Task: estimate the PET-MAD-S 1.6 (machine-learned potential) result for the barium lanthanum tantalum oxide Ba2LaTaO6 [P2_1/c] (ε_biax = -1.2% in the (010) plane).
Answer: average volume per atom 16.0 Å^3/atom

Q: What does PET-OMAD-S (machine-learned potential) give for the barium iridium oxide BaIrO2 [Cmcm] (ε_biax = +1% in the (010) plane)?
A: The average volume per atom is 17.2 Å^3/atom.

Q: What does DFT (PBEsol) give for the lithium cadmium indium selenide LiCd2InSe4 [I-42m] (ε_biax = +1.5% in the (001) plane)?
A: The average volume per atom is 27.3 Å^3/atom.

Task: estimate the DFT (PBEsol) result for the palladium nickel germanide PdNiGe2 [P4mm].
Answer: average volume per atom 14.2 Å^3/atom

Task: estimate the r2SCAN meta-GGA result for Y2SSe2 [C2/m].
Answer: average volume per atom 27.8 Å^3/atom

Task: estimate the r2SCAN+rVV10 result for HfFe4Zr intermetallic [F-43m] (+1% strain applied along the [001] axis).
Answer: average volume per atom 14.6 Å^3/atom

In the lab, unstrained AuAl2 (Fm-3m) shows a volume of 18.00 Å³/atom (diffraction).
Q: What does EAM (force field) give for purple plague (AuAl2) [Fm-3m] (-1% strain applied along the [110] axis)?
A: The average volume per atom is 20.0 Å^3/atom.

Q: What does MACE-MPA-0 (machine-learned potential) give for CrCo4Ga3 intermetallic [Pmmm]?
A: The average volume per atom is 12.0 Å^3/atom.

Q: What does r2SCAN meta-GGA give for the cesium selenide CsSe3 [P-1] (+0.8% strain applied along the [001] axis)?
A: The average volume per atom is 36.5 Å^3/atom.

Q: What does PET-OMat-S (machine-learned potential) give for Co4P6N12S [I-43m] (remark: not the ground state)?
A: The average volume per atom is 12.0 Å^3/atom.

Task: estimate the PET-OMAD-S (machine-learned potential) result for Sc2C3N6 [R-3c] (P = 10 GPa).
Answer: average volume per atom 11.6 Å^3/atom

Q: What does PET-OMat-S (machine-learned potential) give for Sc2Co3Sn2 intermetallic [R3m]?
A: The average volume per atom is 16.7 Å^3/atom.